First-principles data

LDA gives PtMoSeTe$_{3}$ [P3m1, no. 156] (remark: doubtful: it includes the strain energy of another functional's geometry) an E$_{form}$ of -0.22 eV per atom.
SevenNet-l3i5 (machine-learned potential) predicts that PtFe [Pm$\bar{3}$m, no. 221] (remark: not the ground state) has an E$_{form}$ of -0.17 eV per atom. Experimentally, PtFe (P4/mmm) has a formation enthalpy of -45.9 kJ/mol (give or take 0.02).